First-principles data

YCo4Ga in F-43m | DFT (LDA) | density of states within about 0.2 eV of the Fermi level 1.396 states/eV per atom | spin polarisation near the Fermi level -56.13 % | largest spin moment on one atom 0.753 μB; vs experiment: YCo4Ga (alloy, P6/mmm): ordered moment = 0.7 μB (for Co, 2 K, powder neutron diffraction)